## monoclinic Lu2Si2O7 (lutetium pyrosilicate) (space group P2_1/m)
mBJ results
calculated largest spacing between adjacent energy levels near the Fermi level: 7.253 eV
calculated E_LUMO − E_HOMO: 7.253 eV
measured: Lu2Si2O7 (C2/m): optical gap = 7.15 eV (10 K, exciton peak in synchrotron VUV luminescence excitation)

## Ca4Mg3H14 (space group P31m)
DFT-HSE06 results
calculated largest spacing between adjacent energy levels near the Fermi level: 4.211 eV
calculated E_LUMO − E_HOMO: 4.211 eV

## As2OS2 (space group P1), neutral As vacancy (site 4 of 4), 30-atom cell
HSE06+D3(BJ) results
calculated largest spacing between adjacent energy levels near the Fermi level: 1.345 eV
calculated E_LUMO − E_HOMO: 0.798 eV
net spin magnetization integrated over the cell: 1 Bohr magnetons
largest atomic spin magnetic moment: 0.143 Bohr magnetons

## rhombohedral Ga6AlN7 (space group R3m), germanium replacing gallium (site 5 of 6), 16.7% Ge-doped
DFT-PBEsol results
remark: doubtful
calculated largest spacing between adjacent energy levels near the Fermi level: 0.978 eV